Simulation summary

formula, space group, system, functional, remark, result, observed
monoclinic SrVP2O8, C2/m, "selenium on the oxygen site (Se_O) (site 2 of 3), 1 in 24", r2SCAN0, doubtful, theoretical largest eigenvalue gap in the neighborhood of the Fermi level 2.583 eV, -
Cd2Zn2Se3Te, Pm, -, GGA-PBEsol, -, theoretical largest eigenvalue gap in the neighborhood of the Fermi level 0.665 eV; theoretical gap between the highest occupied and lowest unoccupied levels 0.665 eV, -
tetragonal Rb2Cu2TiS4, P42/mcm, -, TM, -, theoretical largest eigenvalue gap in the neighborhood of the Fermi level 1.629 eV; theoretical gap between the highest occupied and lowest unoccupied levels 1.629 eV, "optical gap 2.19 eV (at an unstated temperature, from optical measurements)"
monoclinic Hf2TiGeO8, P2, "neutral hafnium monovacancy (V_Hf) (site 2 of 2), 36-atom cell", vdW-DF-C09, doubtful, theoretical largest eigenvalue gap in the neighborhood of the Fermi level 1.639 eV, -
kesterite CZTSe, I-4, "cobalt on the tin site (Co_Sn), 1 in 5", HSE06, "doubtful: the moment doesn't fit the electron count, so bands are partly filled on this k-mesh", theoretical largest eigenvalue gap in the neighborhood of the Fermi level 0.654 eV; theoretical gap between the highest occupied and lowest unoccupied levels 0.000 eV; cell spin magnetic moment 1.75 μB; highest spin moment of any atom 2.466 μB, "undoped Cu2ZnSnSe4 (tetragonal (kesterite or stannite), I-4): band gap 0.95 eV (300 K, spectroscopic ellipsometry)"
orthorhombic CsLa2CuSe4, Cmcm, "neutral cesium monovacancy (V_Cs), 32-atom cell", GGA-PBEsol, -, theoretical largest eigenvalue gap in the neighborhood of the Fermi level 1.019 eV; theoretical gap between the highest occupied and lowest unoccupied levels 0.000 eV, -
rhombohedral Bi6WO12, R-3, "phosphorus on the oxygen site (P_O) (next to 1 W), 1 in 24", RS-DDH, -, theoretical largest eigenvalue gap in the neighborhood of the Fermi level 1.664 eV; theoretical gap between the highest occupied and lowest unoccupied levels 1.664 eV; cell spin magnetic moment 1 μB; highest spin moment of any atom 0.481 μB, -
monoclinic barium bismuthate, C2/m, "arsenic on the bismuth site (As_Bi) (site 1 of 2), 25% As", PBEsol0, -, theoretical largest eigenvalue gap in the neighborhood of the Fermi level 2.438 eV; theoretical gap between the highest occupied and lowest unoccupied levels 2.438 eV, -
monoclinic AlSBr, C2/m, "cadmium on the aluminum site (Cd_Al), 1 in 12", DD-r2SCANH, -, theoretical largest eigenvalue gap in the neighborhood of the Fermi level 3.349 eV; theoretical gap between the highest occupied and lowest unoccupied levels 2.264 eV; cell spin magnetic moment 1 μB; highest spin moment of any atom 0.577 μB, -
wolframite-type MgMoO4, P2/c, "Ca substituting for Mg, 1 in 4", HSE06, -, theoretical largest eigenvalue gap in the neighborhood of the Fermi level 4.039 eV; theoretical gap between the highest occupied and lowest unoccupied levels 4.039 eV, "undoped MgMoO4 (C2/m): band gap 4.97 eV (single crystal, optical absorption edge)"
chalcostibite copper antimony disulfide, Pnma, "indium on the antimony site (In_Sb), 1 in 8", HISS, -, theoretical largest eigenvalue gap in the neighborhood of the Fermi level 1.399 eV; theoretical gap between the highest occupied and lowest unoccupied levels 1.399 eV, undoped CuSbS2 (Pnma): band gap 1.5 eV (approximate)
cubic Fr2AgSbCl6, Fm-3m, "neutral oxygen interstitial (O_i), 30-atom cell", HSE06, -, theoretical largest eigenvalue gap in the neighborhood of the Fermi level 1.743 eV; theoretical gap between the highest occupied and lowest unoccupied levels 1.743 eV; cell spin magnetic moment 2 μB; highest spin moment of any atom 1.718 μB, -
orthorhombic Ga3Al2B3P8, P222, "neutral phosphorus monovacancy (V_P) (next to 1 B), 32-atom cell", r2SCAN+D3(BJ), -, theoretical largest eigenvalue gap in the neighborhood of the Fermi level 0.295 eV; theoretical gap between the highest occupied and lowest unoccupied levels 0.000 eV, -
cubic copper(I) tetracyanoborate, P-43m, "bismuth on the copper site (Bi_Cu), 1 in 4", PBEsol+D3(BJ), -, theoretical largest eigenvalue gap in the neighborhood of the Fermi level 1.374 eV; theoretical gap between the highest occupied and lowest unoccupied levels 1.134 eV, -
monoclinic ordered In0.4Al0.6N, C2, "gallium on the aluminum site (Ga_Al) (site 1 of 2), 1 in 9", GGA-PBEsol, -, theoretical largest eigenvalue gap in the neighborhood of the Fermi level 1.664 eV; theoretical gap between the highest occupied and lowest unoccupied levels 1.664 eV, -
stannite-type copper cadmium tin selenide, -, "lead on the copper site (Pb_Cu), 1 in 8", r²SCAN, -, theoretical largest eigenvalue gap in the neighborhood of the Fermi level 0.395 eV; theoretical gap between the highest occupied and lowest unoccupied levels 0.000 eV, "undoped Cu2CdSnSe4 (stannite, I-42m): band gap 0.9 eV (298 K)"